Simulation summary

crystal & symmetry & case & method & remark & total magnetic moment per atom [μB/atom] & observed \\
\hline
Ni2SiO4 & Fd-3m & -0.8% biaxial strain in the (110) plane & Hartree-Fock & - & 0.57 & - \\
Co$_3$Fe$_2$Ni & C2/m & - & WC & - & 1.77 & - \\
Co$_2$CuNi$_3$ & P$\bar{3}$m1 & on the lattice of Ti3Co2Cu & LDA & - & 0.91 & - \\
β-manganese monoboride & - & - & r2SCAN & - & 1.04 & saturation moment per atom 0.96 μB (0 K) \\
NaCl-type chromium monocarbide & - & +1.6% biaxial strain in the (110) plane, other dimensions held & PBEsol & - & 0.52 & - \\
FeNi & Cmmm & - & r2SCAN & - & 1.80 & FeNi (alloy, Fm-3m): saturation moment per atom 1.64 μB (magnetic induction) \\
AgEuFSe & P4/nmm & +1% uniaxial strain along [110] & r2SCAN & - & 1.75 & - \\
AsLaMnO$_6$ & P312 & on the lattice of LaMnSbO6 & HSE06 & - & 0.33 & - \\
VPd2Pt & P4/mmm & -0.8% biaxial strain in the (100) plane & r2SCAN & - & 0.34 & - \\
Si$_6$TbY$_2$ & R$\bar{3}$m & - & WC & not the ground state; doubtful: the run may have ended in a false, metastable or unconverged electronic or spin state & 0.00 & - \\
CrRbSe$_2$ & R3m & - & MS-B86bl & - & 0.75 & - \\
CdCoNiPb & F-43m & on the lattice of CdRhNiPb & LAK & - & 0.45 & - \\
CuMn & P4/mmm & on the lattice of MnPd & PBEsol & - & 0.00 & - \\
HgMg$_3$Mn$_2$Te$_6$ & P3m1 & - & r2SCAN & not the ground state & 0.83 & - \\
Fe$_4$MnSc & F$\bar{4}$3m & - & HSE12s & - & 2.63 & - \\
hexagonal GeMn$_3$ & - & - & AM05 & - & 2.22 & GeMn3 (D0_22, I4/mmm): saturation moment per atom 0.23 μB (298 K, composition Mn3.4Ge) \\
Co$_3$Ni & Pm$\bar{3}$m & on the lattice of MoCo3 & LDA & - & 1.39 & - \\
CuNi$_3$ & R$\bar{3}$m & - & PBEsol & doubtful: it relaxed to a cell whose proportions differ from the given one's by over 8% & 0.40 & - \\
Co$_5$Nb & Cmmm & - & SCAN+rVV10 & - & 1.10 & - \\
Ba$_4$CuO$_6$Zn & C2/m & - & r2SCAN & - & 0.08 & - \\
C$_2$Cr$_2$Sr & I4/mmm & -0.5% biaxial strain in the (001) plane & vdW-DF-cx & - & 0.14 & - \\
MnCoTe & F-43m & - & optB86b-vdW+SOC & - & 1.33 & - \\
rhombohedral CsLi2CeCl6 (cesium lithium cerium chloride) & R-3 & - & PBEsol & - & 0.10 & - \\
FePdPt$_2$ & P4/mmm & - & rVV10 & - & 1.07 & - \\